crystal & space group & case & functional & average volume per atom [Å^3/atom] & lab value \\
\hline
urea phase IV (CH$_{4}$N$_{2}$O) & - & pressure: 0.5 GPa & r2SCAN+D3(BJ) & 7.8 & - \\
SrCa$_{4}$Mg & P4/mmm & - & r²SCAN & 41.4 & - \\
Mg7P3 & P63mc & - & GGA-PBEsol & 19.4 & - \\
Y3CoAl3Si2 & P-62m & - & r2SCAN+rVV10 & 18.7 & - \\
alpha-AgGaO$_{2}$ & R$\bar{3}$m & ε_[0001] = +0.8%, uniaxial & LAK & 12.6 & unstrained AgGaO2 (Pna21): volume 13.59 Å³/atom (293 K, diffraction) \\
Mn$_{2}$Ge & P6$_{3}$/mmc & moments aligned ferromagnetically & GGA-PBEsol & 12.1 & - \\
ordered In$_{0.4}$Al$_{0.6}$As$_{0.6}$P$_{0.4}$ & Imm2 & - & GGA-PBEsol & 23.8 & - \\
A15 Nb3Sn & Pm-3n & +2% biaxial strain in the (001) plane & MACE-MPA-0 (machine-learned potential) & 19.5 & unstrained Nb3Sn (Pm-3n): volume 18.49 Å³/atom (diffraction) \\